First-principles data

We ran r²SCAN on Ca2Bi2O5 (P-1) and found that its static permittivity is 21.1.

We ran r2SCAN+rVV10 on the (001) facet of Cs2PbTe3 (Pnma, #62) and found that its surface energy is 0.18 J/m².

We ran r2SCAN+rVV10 on Pd6Te (R-3m, #166) and found that its calculated band gap is 0.00 eV.

We ran DFT-LDA on TaGe (P2_13, #198) and found that its calculated band gap is 0.00 eV.

When Fe5Ge2 (R-3m, #166) is calculated with r²SCAN, the mean energy of a set of vacancies is 0.04 eV.

We ran r²SCAN on PaPt2Al (P63/mmc) and found that its energy of formation is -1.11 eV per atom.

We ran the study of doping limits (r2SCAN+rVV10, against HSE06's band edges) on Nd3AgSiS7 (P63) and found that its n-type doping limit below the conduction-band bottom is 0.875 eV.

When H in an interstitial position (H(i)) in CoP3 skutterudite is calculated with r²SCAN (remark: in a cell of 16 atoms), the binding energy of one added H atom is -0.96 eV and the volume that one added H atom takes up is 4.2 Å³.

When pyrochlore Y2Mn2O7 is calculated with r2SCAN+rVV10, the largest atomic moment is 2.57 μB, the magnetisation is 0.58 T and the lead of parallel spins over the best other order is 1 meV per magnetic atom. Measurements on it find a saturation moment per atom of 0.4818 μB (powder, 5 K, magnetization versus field).

When a dilute Nb solute in rock-salt HfN (Fm-3m) is calculated with r²SCAN, the heat of solution of Nb is 0.06 eV, the heat of solution of Nb at saturation is 0.33 eV and the change of volume by one atom of Nb is -1.2 Å³.

We ran r²SCAN on LuNi2Ge2 (I4/mmm) and found that its bulk modulus is 135 GPa.

We ran DD-RSH-CAM with spin-orbit coupling on olivine Cd2GeO4 and found that its calculated band gap is 4.28 eV. Experimentally, it has a band gap of 3.15 eV (powder, photoelectrolysis spectra).

We ran GGA-PBEsol on ZrWSi (Pnma, #62) and found that its surface energy of the lowest termination of the easiest face is 2.34 J/m² and its work function of the lowest termination of the easiest face is 3.85 eV.

When the (11-20) surface of MgTiN2 (R-3m) is calculated with r2SCAN+rVV10, the semilocal ionisation energy is 4.26 eV and the semilocal electron affinity is 3.64 eV.

When the (010) facet of FeCo6Al5 (Cmmm, #65) (slab: large) is calculated with RPBE, the adsorption energy of H by RPBE is -0.439 eV, the adsorption energy of CO by RPBE is -1.73 eV and the adsorption energy of H less that of CO by RPBE is 1.29 eV.

We ran r2SCAN+rVV10 on the (11-20) facet of MgAlAsTe (R3m, #160) and found that its ionization potential is 5.36 eV.

When the (10-11) facet of Nb2FeCo3 (P6_3/mmc, #194) is calculated with r²SCAN, the surface energy is 2.71 J/m².

We ran r²SCAN on CsAsSe2 (P21/c) and found that its shear modulus is 7 GPa and its Young's modulus is 17 GPa.

We ran r2SCAN+rVV10 on Ni (no spin) and found that its density is 9.50 g/cm³, its cohesive energy is 4.77 eV/atom and its states at Fermi level is 3.38 per eV per atom. In experiments on Ni (Fm-3m), the cohesive energy is 4.435 eV per atom (sublimation energy). In experiments on Ni (fcc, Fm-3m), the density is 8.9 g/cm³ (298 K).

When Bi2O2Se (I4/mmm) is calculated with r2SCAN+rVV10, the calculated band gap is 0.86 eV.

We ran r²SCAN on the (021) facet of Ca3Zn3Ga2 (Cmcm, #63) and found that its surface energy is 0.84 J/m².

We ran RPBE on the (10-11) facet of Pd7B3 (P6_3mc, #186) and found that its surface energy is 1.20 J/m².

When the (112) facet of D022 TaAl3 (I4/mmm, #139) is calculated with PET-MAD, on structures that it relaxed and DFT didn't (remark: on (112), with the saddle 0.14 eV below the gas), the barrier to splitting gaseous H2O by a learned potential, which relaxed the structures is 0.00 eV.

When BaZn2(BO3)2 (P212121) is calculated with HSE, the calculated least direct gap is 5.23 eV, the calculated band gap with spin-orbit coupling is 5.13 eV, the density is 4.53 g/cm³ and the energy above competing phases is 4 meV/atom.

When CuZn2GaSe4 (I-4) is calculated with r²SCAN (remark: no self-trapped carrier was found), the hole self-trapping energy is 0.00 eV.

We ran r2SCAN+rVV10 on VIn31P32 (P-43m, #215) and found that its bulk modulus is 71 GPa.

We ran r²SCAN on KP (P2_12_12_1, #19) (remark: no self-trapped carrier was found) and found that its hole self-trapping energy is 0.00 eV.

When Ca7Ir16VO48 (P1) is calculated with r²SCAN, the volume is 12.4 Å³ per atom.

When Bi24PdAs7S48 (P1, #1) is calculated with r2SCAN+rVV10, the shear modulus is 11 GPa and the Young's modulus is 29 GPa.

We ran r2SCAN+rVV10 on the (001) facet of CsAg3Te2 (C2/m, #12) and found that its surface energy is 0.33 J/m².

We ran HSE on Ca2CdAs2 (Cmc2_1, #36) and found that its calculated least direct gap is 1.62 eV and its calculated band gap with spin-orbit coupling is 1.54 eV. Experimentally, it has a band gap of 1.0 eV (UV/vis absorption).

When Sr2ZnMoO6 (I4/m) is calculated with a search for surface states (r2SCAN) (remark: may differ on a face or cut of like energy), the calculated reach of empty surface states into the gap is 0.00 eV, the calculated reach of filled surface states into the gap is 0.47 eV and the calculated part of the gap that surface states fill is 0.47 eV.